Simulation summary

Pd2HfSb (P6_3/mmc); r²SCAN; modulus of rigidity: 38.2 GPa; Young's modulus E: 106 GPa; ν: 0.38; density: 11.5 g/cm^3; bulk modulus of elasticity: 150 GPa; Ranganathan–Ostoja-Starzewski anisotropy index: 0.34
HfPt7 (I4/mmm); r²SCAN; modulus of rigidity: 77.4 GPa; Young's modulus E: 211 GPa; ν: 0.36; density: 20.4 g/cm^3; bulk modulus of elasticity: 252 GPa; Ranganathan–Ostoja-Starzewski anisotropy index: 0.76
VGaAsO (P4/nmm); r²SCAN; modulus of rigidity: 26.4 GPa; Young's modulus E: 70.8 GPa; ν: 0.34; density: 4.93 g/cm^3; bulk modulus of elasticity: 64.6 GPa; Ranganathan–Ostoja-Starzewski anisotropy index: 2.9
Mg9Sn5 (R-3); r²SCAN; modulus of rigidity: 31.4 GPa; Young's modulus E: 77.0 GPa; ν: 0.23; density: 4.01 g/cm^3; bulk modulus of elasticity: 47.0 GPa; Ranganathan–Ostoja-Starzewski anisotropy index: 0.54
CaCuO2 (Cmmm); r²SCAN; modulus of rigidity: 43.2 GPa; Young's modulus E: 116 GPa; ν: 0.35; density: 4.80 g/cm^3; bulk modulus of elasticity: 120 GPa; Ranganathan–Ostoja-Starzewski anisotropy index: 16; vs experiment: CaCuO2 (P4/mmm): bulk modulus 96 GPa
La3Co2In3 (C2/m); r²SCAN; modulus of rigidity: 20.8 GPa; Young's modulus E: 55.8 GPa; ν: 0.34; density: 7.49 g/cm^3; bulk modulus of elasticity: 53.8 GPa; Ranganathan–Ostoja-Starzewski anisotropy index: 15
Sc3Pt2Ag3 (P-62m); r²SCAN; modulus of rigidity: 37.1 GPa; Young's modulus E: 99.6 GPa; ν: 0.34; density: 9.34 g/cm^3; bulk modulus of elasticity: 104 GPa; Ranganathan–Ostoja-Starzewski anisotropy index: 0.26
MgFeB4 (Pbam); r²SCAN; modulus of rigidity: 170 GPa; Young's modulus E: 400 GPa; ν: 0.18; density: 4.03 g/cm^3; bulk modulus of elasticity: 205 GPa; Ranganathan–Ostoja-Starzewski anisotropy index: 0.19